First-principles data

scheelite-type BaMoO4 (I41/a) | r2SCAN0 | static ε_r 9.0 [expt.: static permittivity 9.3 (ceramic, microwave frequency)]
cubic NiO | GGA-PBE | sound velocity, longitudinal 6.60 km/s | shear sound velocity 3.33 km/s | Debye temperature θ_D 525 K [expt.: longitudinal speed of sound 6.58 km/s (298 K), transverse speed of sound 3.65 km/s (298 K), Debye temperature 578 K (NaCl type, from elastic constants)]
tetragonal spinel Mn3O4 | r2SCAN+U (remark: with HSE06's ε∞) | ω_max(Γ) with LO-TO splitting 705 cm-1
O21Pb4Se6V2 (Fdd2) | HSE06+D3 | average volume per atom 14.8 A^3/atom [expt.: volume 15.07 Å³/atom (296 K, diffraction)]
scacchite (Cl2Mn) | revPBE+D3 (remark: D3 may have made this false) | spin moment of manganese 4.34 μB
Ni2ZrAl (Fm-3m) | GGA-PBEsol | a 6.056 angstrom [expt.: a = 6.12 Å]
cubic BaSnO3 (Pm-3m) | LAK | single-crystal elastic constant C33 288 GPa | single-crystal elastic constant C44 110 GPa | single-crystal elastic constant C66 110 GPa
As2Fe2Sr (I4/mmm) | r2SCAN+D4 | average volume per atom 19.7 A^3/atom [expt.: volume 19.04 Å³/atom (diffraction)]
CdP2Si (I-42d) | r2SCAN0 | shear modulus of a randomly oriented polycrystal 45.5 GPa | polycrystalline Young's modulus E 117 GPa | ν (polycrystalline) 0.281 | single-crystal elastic constant C11 136 GPa | single-crystal elastic constant C12 62.3 GPa | single-crystal elastic constant C13 71.1 GPa
B3 BeTe | OFR2 | bulk modulus B_0 59 GPa [expt.: bulk modulus 66.8 GPa (zinc blende (B3), powder, 300 K)]
CuMnO2 (C2/m) | r2SCAN meta-GGA | average volume per atom 11.5 A^3/atom [expt.: volume 11.38 Å³/atom (diffraction)]
tetragonal zircon BiVO4 (I41/amd) | vdW-DF3-opt2 | E_f -2.13 eV per atom